Computed values

Q: What does PBEsol give for trigonal Ga5AlSb6 in P3m1, #156?
A: The a is 4.330 Å, the lattice constant c is 21.17 Å, the crystal density is 5.345 g/cm³ and the nearest-neighbor distance averaged over all atoms is 2.646 Å.

Q: What does PBEsol give for K2NaAlF6 in Fm-3m?
A: The a is 8.121 Å, the crystal density is 3.003 g/cm³, the nearest-neighbor distance averaged over all atoms is 2.073 Å, the shortest Na–neighbor distance in the first coordination shell is 2.241 Å and the maximum distance from Na to its first-shell neighbors is 2.241 Å.
Experiment gives it a = 8.122 Å (cubic elpasolite) and a density of 2.99 g/cm³ (elpasolite, measured specific gravity).

Task: estimate the rVV10 result for WMoTe4 in Pmmn.
Answer: a 3.599 Å, length of lattice vector b 14.23 Å, lattice constant c 6.235 Å, crystal density 8.216 g/cm³, nearest-neighbor distance averaged over all atoms 2.766 Å and shortest Mo–neighbor distance in the first coordination shell 2.765 Å

Q: What does PBE give for α-trisilicon tetranitride (-1.5% biaxial strain in the (0001) plane)?
A: The a is 7.692 Å, the lattice constant c is 5.709 Å, the crystal density is 3.185 g/cm³, the nearest-neighbor distance averaged over all atoms is 1.729 Å, the shortest Si–neighbor distance in the first coordination shell is 1.723 Å and the maximum distance from Si to its first-shell neighbors is 1.754 Å.
Measurements on unstrained Si3N4 (α, P31c) find a = 7.818, c = 5.591 Å (single crystal, X-ray diffraction) and a density of 3.2 g/cm³ (300 K).

Q: What does PBE give for rhombohedral Sc3PS7 in R3m, #160 (at 4 GPa)?
A: The a is 9.343 Å, the lattice constant c is 9.614 Å, the crystal density is 2.675 g/cm³ and the nearest-neighbor distance averaged over all atoms is 2.242 Å.

Task: estimate the PBE result for rhombohedral CoNiSi4 in R-3m, #166.
Answer: a 3.803 Å, lattice constant c 18.67 Å, crystal density 4.899 g/cm³, nearest-neighbor distance averaged over all atoms 2.311 Å, shortest Ni–neighbor distance in the first coordination shell 2.342 Å and maximum distance from Ni to its first-shell neighbors 2.368 Å

Task: estimate the r2SCAN+rVV10 result for monoclinic PdTaNbSe6 in Cm, #8 (-1.5% biaxial strain in the (001) plane).
Answer: a 12.43 Å, length of lattice vector b 3.331 Å, lattice constant c 10.49 Å, crystal density 7.264 g/cm³, nearest-neighbor distance averaged over all atoms 2.524 Å and shortest Ta–neighbor distance in the first coordination shell 2.591 Å

Q: What does LDA give for tetragonal PrZnSbO in P4/nmm, #129?
A: The a is 4.050 Å, the lattice constant c is 9.289 Å, the crystal density is 7.500 g/cm³ and the nearest-neighbor distance averaged over all atoms is 2.493 Å.
In the lab, it shows a = 4.188 Å (293 K, Guinier powder X-ray diffraction).

Q: What does PBE give for orthorhombic RhCu in Pmma, #51?
A: The a is 4.341 Å, the length of lattice vector b is 2.687 Å, the lattice constant c is 4.555 Å, the crystal density is 10.40 g/cm³, the nearest-neighbor distance averaged over all atoms is 2.605 Å and the min. NN distance for Rh is 2.613 Å.

Q: What does PBE give for monoclinic HfNb5N6 in C2/m, #12 (+0.75% uniaxial strain along [100])?
A: The a is 16.36 Å, the length of lattice vector b is 3.107 Å, the lattice constant c is 5.498 Å, the crystal density is 9.120 g/cm³, the nearest-neighbor distance averaged over all atoms is 2.198 Å and the shortest Hf–neighbor distance in the first coordination shell is 2.168 Å.

Task: estimate the PBE result for tetragonal sodium orthothiostannate in P-421c, #114 (-2% uniaxial strain along [110]).
Answer: a 7.872 Å, lattice constant c 7.030 Å, crystal density 2.584 g/cm³, nearest-neighbor distance averaged over all atoms 2.599 Å, shortest S–neighbor distance in the first coordination shell 2.427 Å and maximum distance from S to its first-shell neighbors 2.428 Å
In the lab, unstrained Na4SnS4 (tetragonal, P-421c) shows a = 7.837, c = 6.95 Å (X-ray diffraction) and a density of 2.64 g/cm³.

Q: What does PBEsol give for tetragonal PbTiO2S in P4/mmm, #123 (at 7.5 GPa)?
A: The a is 3.877 Å, the lattice constant c is 4.762 Å, the crystal density is 7.405 g/cm³, the nearest-neighbor distance averaged over all atoms is 2.187 Å, the shortest S–neighbor distance in the first coordination shell is 2.381 Å and the maximum distance from S to its first-shell neighbors is 2.381 Å.

Q: What does PBEsol give for cubic europium titanium oxide in Pm-3m, #221?
A: The a is 3.879 Å, the crystal density is 7.052 g/cm³, the nearest-neighbor distance averaged over all atoms is 2.100 Å, the shortest Eu–neighbor distance in the first coordination shell is 2.743 Å and the maximum distance from Eu to its first-shell neighbors is 2.743 Å.
Experiment gives it a = 3.905 Å (cubic perovskite) and a density of 6.952 g/cm³ (perovskite type, X-ray cell volume).

Q: What does PBEsol give for Ge6STe5 in P1 (+0.5% biaxial strain in the (001) plane)?
A: The a is 4.213 Å, the length of lattice vector b is 7.169 Å, the lattice constant c is 10.78 Å, the crystal density is 6.069 g/cm³, the nearest-neighbor distance averaged over all atoms is 2.709 Å and the shortest Ge–neighbor distance in the first coordination shell is 2.505 Å.

Q: What does PBE give for Cd6S3SeTe2 in P3m1 (+1.5% biaxial strain in the (0001) plane)?
A: The a is 4.453 Å, the lattice constant c is 21.27 Å, the crystal density is 5.023 g/cm³, the nearest-neighbor distance averaged over all atoms is 2.645 Å, the shortest Cd–neighbor distance in the first coordination shell is 2.570 Å and the maximum distance from Cd to its first-shell neighbors is 2.870 Å.

Q: What does PBEsol give for CdHgSTe in P3m1 (+1.2% uniaxial strain along [0001])?
A: The a is 4.339 Å, the lattice constant c is 7.254 Å, the crystal density is 6.638 g/cm³, the nearest-neighbor distance averaged over all atoms is 2.618 Å, the shortest Te–neighbor distance in the first coordination shell is 2.769 Å and the maximum distance from Te to its first-shell neighbors is 2.828 Å.

Q: What does PBEsol give for rhombohedral HgZnSSe in R3m, #160 (+3% biaxial strain in the (0001) plane)?
A: The a is 4.191 Å, the lattice constant c is 19.50 Å, the crystal density is 6.330 g/cm³, the nearest-neighbor distance averaged over all atoms is 2.426 Å, the shortest Se–neighbor distance in the first coordination shell is 2.517 Å and the maximum distance from Se to its first-shell neighbors is 2.651 Å.

Q: What does PBE+D3(BJ) give for In3GaSe2S2 in P3m1 (+4.5% biaxial strain in the (0001) plane)?
A: The a is 4.058 Å, the lattice constant c is 15.58 Å, the crystal density is 4.755 g/cm³, the nearest-neighbor distance averaged over all atoms is 2.597 Å, the shortest S–neighbor distance in the first coordination shell is 2.492 Å and the maximum distance from S to its first-shell neighbors is 2.574 Å.

Q: What does PBE give for VMnP in P4/nmm (+1% biaxial strain in the (110) plane)?
A: The a is 3.471 Å, the lattice constant c is 6.123 Å, the crystal density is 6.160 g/cm³, the nearest-neighbor distance averaged over all atoms is 2.380 Å, the shortest V–neighbor distance in the first coordination shell is 2.424 Å and the maximum distance from V to its first-shell neighbors is 2.727 Å.

Task: estimate the PBEsol result for trigonal CoPtCu in P3m1, #156 (+0.8% biaxial strain in the (0001) plane).
Answer: a 2.660 Å, lattice constant c 6.253 Å, crystal density 13.76 g/cm³, nearest-neighbor distance averaged over all atoms 2.529 Å, shortest Pt–neighbor distance in the first coordination shell 2.605 Å and maximum distance from Pt to its first-shell neighbors 2.673 Å

Q: What does PBEsol give for orthorhombic NbVO4 in Cmmm, #65 (+1.5% biaxial strain in the (001) plane) (remark: not the ground state)?
A: The a is 6.649 Å, the length of lattice vector b is 6.736 Å, the lattice constant c is 2.917 Å, the crystal density is 5.284 g/cm³, the nearest-neighbor distance averaged over all atoms is 1.975 Å and the shortest O–neighbor distance in the first coordination shell is 1.958 Å.

Q: What does PBEsol give for orthorhombic ordered W0.5Mo0.5O3 in Pmm2, #25 (-1.5% biaxial strain in the (001) plane)?
A: The a is 3.713 Å, the length of lattice vector b is 7.386 Å, the lattice constant c is 4.004 Å, the crystal density is 5.682 g/cm³, the nearest-neighbor distance averaged over all atoms is 1.805 Å and the shortest W–neighbor distance in the first coordination shell is 1.758 Å.

Q: What does PBEsol give for 6H-SiC in P63mc (-1.2% biaxial strain in the (11-20) plane)?
A: The a is 3.055 Å, the lattice constant c is 14.93 Å, the crystal density is 3.285 g/cm³, the nearest-neighbor distance averaged over all atoms is 1.869 Å, the shortest Si–neighbor distance in the first coordination shell is 1.868 Å and the maximum distance from Si to its first-shell neighbors is 1.879 Å.
When unstrained SiC (6H, P63mc) is measured, a = 3.073, c = 15.079 Å and the density is 3.21 g/cm³ (calculated from cell, X-ray).

Task: estimate the PBEsol result for GeSnSi4N8 in P1 (-2.4% uniaxial strain along [100]).
Answer: a 5.636 Å, length of lattice vector b 5.809 Å, lattice constant c 5.825 Å, crystal density 4.665 g/cm³, nearest-neighbor distance averaged over all atoms 1.753 Å and shortest Si–neighbor distance in the first coordination shell 1.695 Å

Q: What does PBEsol give for Ge2SnSiO8 in Immm (-0.8% biaxial strain in the (010) plane)?
A: The a is 5.803 Å, the length of lattice vector b is 6.277 Å, the lattice constant c is 6.336 Å, the crystal density is 6.045 g/cm³, the nearest-neighbor distance averaged over all atoms is 1.842 Å and the shortest Sn–neighbor distance in the first coordination shell is 1.985 Å.

Task: estimate the r2SCAN+rVV10 result for monoclinic WMo3S3Te5 in Cm, #8.
Answer: a 27.90 Å, length of lattice vector b 3.402 Å, lattice constant c 5.863 Å, crystal density 7.303 g/cm³, nearest-neighbor distance averaged over all atoms 2.532 Å and β (conventional cell) 99.81 degrees

Q: What does r2SCAN give for orthorhombic SrCaAsI in Pmm2, #25?
A: The a is 4.885 Å, the length of lattice vector b is 4.977 Å, the lattice constant c is 7.349 Å, the crystal density is 3.063 g/cm³, the nearest-neighbor distance averaged over all atoms is 2.946 Å and the shortest Ca–neighbor distance in the first coordination shell is 2.793 Å.

Task: estimate the PBEsol result for rhombohedral ZnCdGaAl3O8 in R3m, #160 (+1.5% biaxial strain in the (0001) plane).
Answer: a 5.930 Å, lattice constant c 14.39 Å, crystal density 5.190 g/cm³, nearest-neighbor distance averaged over all atoms 1.956 Å, shortest Ga–neighbor distance in the first coordination shell 1.983 Å and maximum distance from Ga to its first-shell neighbors 2.022 Å

Task: estimate the PBE+D3(BJ) result for trigonal Mo2Re2S7Se in P3m1, #156.
Answer: a 3.145 Å, lattice constant c 24.20 Å, crystal density 6.950 g/cm³ and nearest-neighbor distance averaged over all atoms 2.406 Å

Task: estimate the PBEsol result for Au3AgCuIn in P-6m2 (at 2.5 GPa).
Answer: a 4.543 Å, lattice constant c 5.553 Å, crystal density 14.68 g/cm³, nearest-neighbor distance averaged over all atoms 2.646 Å and average distance from the Au site to its first coordination shell 2.915 Å

Q: What does rev-vdW-DF2 give for trigonal Sn4C3Ge in P3m1, #156 (at 2 GPa)?
A: The a is 3.682 Å, the lattice constant c is 12.67 Å, the crystal density is 6.510 g/cm³, the nearest-neighbor distance averaged over all atoms is 2.247 Å, the shortest C–neighbor distance in the first coordination shell is 2.194 Å and the maximum distance from C to its first-shell neighbors is 2.233 Å.

Q: What does PBE give for monoclinic Ti2TaNb3N6 in Cm, #8 (-2.4% biaxial strain in the (100) plane)?
A: The a is 13.59 Å, the length of lattice vector b is 3.005 Å, the lattice constant c is 6.043 Å, the crystal density is 8.815 g/cm³, the nearest-neighbor distance averaged over all atoms is 2.110 Å and the shortest Ta–neighbor distance in the first coordination shell is 2.120 Å.